formula	space group	system	theory	theoretical smallest direct gap [eV]	observed
orthorhombic Si₃CGe₂	#44	(100)-oriented surface, 7.2 Å thick film	MS2	0.527	-
tetragonal ordered Hg₀.₂Mg₀.₈Te	#82	(100)-oriented surface, 15.3 Å thick film	r2SCAN	0.970	-
PbCl2-type calcium fluoride	-	-	HSEsol	9.894	CaF2 (fluorite, Fm-3m): smallest direct gap = 11.7 eV (single crystal, Γ15-Γ1 interband transition, above exciton peak, reflection spectra)
MgO	Fm-3m	(001) surface, 17.0 Å film	GLLB-SC	7.700	bulk MgO (rock-salt, Fm-3m): band gap = 7.8 eV (approximate)
monoclinic Pb₄SSe₂Te	#8	freestanding sheet, 1 monolayer	HSE06@PBE	1.556	-
trigonal CdZnSeTe	#156	(11-20)-oriented surface, 8.7 Å thick film	PBE	1.601	-
Ga2SeS	P-3m1	-	HSE06@PBE	2.009	-
α-Ga2O3	R-3c	(0001) surface, 6.8 Å film	PBE0@PBE	5.296	bulk Ga2O3 (α (corundum), R-3c): smallest direct gap = 5.3 eV
ordered Ga₀.₅Al₀.₅N	-	(11-20)-cut slab, thickness ~8 Å, In replacing the outermost Ga atoms	HSE06@PBE	2.566	-
monoclinic Al₄P₂AsSb	#8	-	HSE06	1.606	-
CdI2-type hafnium disulphide	-	freestanding sheet, 4 monolayers	PBE0@PBE	3.631	-
rutile GeO2	P42/mnm	(100) surface, 20.1 Å film	revPBE	1.543	bulk GeO2 (rutile, P42/mnm): band gap = 4.68 eV
Si₂Ge₂H	-	freestanding sheet, F substituted for the outermost H atoms	HSE06@PBE	1.271	-
β-Ge3N4	P63/m	-	GLLB-SC	3.670	-
α-molybdic oxide	#62	-	rev-vdW-DF2	2.632	MoO3 (orthorhombic alpha-MoO3, Pnma): smallest direct gap = 3.2 eV (nanostructure, diffuse reflectance spectroscopy)
β-gallium(III) nitride	-	-	PBE0@PBE	3.365	band gap = 3.3 eV (zincblende, 0 K, direct)